Crystal & Space group & Case & Functional & Remark & Result & experimental value \\
\hline
sulphotsumoite (Bi3Te2S) & - & Se incorporated on the Te sublattice (3-fold site), 1 out of 16 & r2SCAN+D3(BJ) & - & computed E_LUMO − E_HOMO 0.021 eV & - \\
InGa4As3Sb2 & R3m & Pb substituting for Ga (next to 3 As and 1 Sb), 1 in 12 & HSE06 & - & DOS within ~0.4 eV of E_F 0.086 states/eV per atom & - \\
triclinic Hf5Ta2C7 & P-1, #2 & neutral Ta-on-Hf antisite (site 2 of 3), supercell of 28 atoms & optB88-vdW & - & DOS within ~0.4 eV of E_F 0.226 states/eV per atom & - \\
(11-20)-oriented rhombohedral ordered Ga0.75Al0.25P0.75Sb0.25 surface & R3m, #160 & t_film = 6.0 Å & r2SCAN+D4 & doubtful: it includes the strain energy of another functional's geometry & E_surf 0.90 J/m² & - \\
1T-platinum disulfide & P-3m1, #164 & - & r2SCAN+D3(BJ) & - & lattice parameter along the a axis 3.552 Å; c lattice constant 5.080 Å; mass density 7.755 g cm⁻³; ⟨d_NN⟩ 2.387 Å; mean interatomic distance between sulfur and its 3 nearest neighbouring atoms 2.387 Å & a = 3.537 Å (CdI2 type), density = 7.7 g/cm³ (CdI2 type, single crystal, slightly Pt-deficient, hydrostatic weighing) \\
(001)-oriented monoclinic ordered Zr0.5Ti0.5O2 surface & C2/m, #12 & t_film = 14.4 Å & HSE06 & - & computed band gap 4.16 eV & bulk Zr0.5Ti0.5O2 (alloy, Pbcn): band gap = 3.65 eV (diffuse reflectance at room temperature) \\
tetragonal Sc2MnPt9 & P4/mmm, #123 & neutral interstitial O atom, 24-atom supercell, elemental reference states & r2SCAN & doubtful: it includes the strain energy of another functional's geometry & formation energy 1.13 eV & - \\
tetragonal zinc diarsenide (ZnAs2) & P4_32_12, #96 & (001) surface plane, t_film = 4.8 Å & SCAN+rVV10 & - & EA 3.58 eV & - \\
(001)-oriented tetragonal Mn3Fe4 surface & I4/mmm, #139 & t_film = 9.8 Å & r2SCAN & - & vacuum work function 3.60 eV & - \\
monoclinic Al7P4As3 & Cm, #8 & neutral Al vacancy (site 4 of 7), 42-atom supercell, elemental reference states & r2SCAN+D3(BJ)-ATM & doubtful: it includes the strain energy of another functional's geometry & formation energy 5.51 eV & - \\
(001)-oriented orthorhombic La2Au surface & Pnma, #62 & t_film = 9.4 Å & r2SCAN & - & vacuum work function 2.51 eV & - \\
tetragonal ordered CdS0.4Se0.6 & I-4m2, #119 & - & HSEsol & - & computed E_g^dir 1.517 eV & - \\
monoclinic RbBeI3 & C2/m, #12 & neutral Rb vacancy, supercell of 30 atoms & r2SCAN & - & total spin magnetic moment of the cell 1 μ_B; largest on-site spin moment 0.065 μ_B & - \\
monoclinic Ti3MoC3N & Cm, #8 & - & r2SCAN & - & DOS within ~0.4 eV of E_F 0.348 states/eV per atom & - \\
(110)-oriented orthorhombic BaScAgS2Se surface & Cmcm, #63 & t_film = 3.8 Å & HSE06 & - & ⟨d_NN⟩ 2.613 Å; film thickness measured between the outermost atomic centers 3.135 Å; shortest interatomic distance d_min 2.446 Å & - \\
(100)-oriented tetragonal HfNi2Cu surface & I4/mmm, #139 & t_film = 7.5 Å & HSE06 & - & computed band gap 0.00 eV & - \\
(11-20)-oriented rhombohedral HgAsP surface & R3m, #160 & t_film = 5.2 Å & PBEsol & - & ionization potential (IP) 4.71 eV & - \\
ZnTe & F-43m & Ru substituting for Zn, 1 in 16 & r2SCAN & - & substitutional energy 2.95 eV & - \\
hexagonal ordered W0.5Mo0.5Ge & P-6m2, #187 & - & r2SCAN & - & lattice parameter along the a axis 3.208 Å; c lattice constant 7.108 Å; mass density 11.14 g cm⁻³; ⟨d_NN⟩ 2.562 Å; shortest interatomic distance d_min 2.557 Å & - \\
cubic TaCo2 & Fd-3m, #227 & Cr incorporated on the Co sublattice, 1 out of 16 & TM & - & DOS within ~0.4 eV of E_F 1.309 states/eV per atom; spin polarisation near the Fermi level -8.05 % & - \\
cubic palladium silicide (Pd2Si) & Fm-3m, #225 & (111) surface plane, t_film = 13.1 Å & vdW-DF3-opt2 & - & vacuum work function 4.76 eV & Pd2Si (P-62m): work function = 5.1 eV \\
trigonal MgSc2Pd3 & P-3m1, #164 & - & MACE-MPA-0 (machine-learned potential) & - & formation enthalpy -0.86 eV atom⁻¹ & - \\
orthorhombic ZrIrAs & Imm2, #44 & - & SevenNet-l3i5 (machine-learned potential) & - & lowest zone-centre optic mode frequency (negative when imaginary) 33.63 cm⁻¹ & - \\
(010)-oriented monoclinic Pt3Si surface & C2/m, #12 & t_film = 11.7 Å & HSE06 & - & computed band gap 0.00 eV & - \\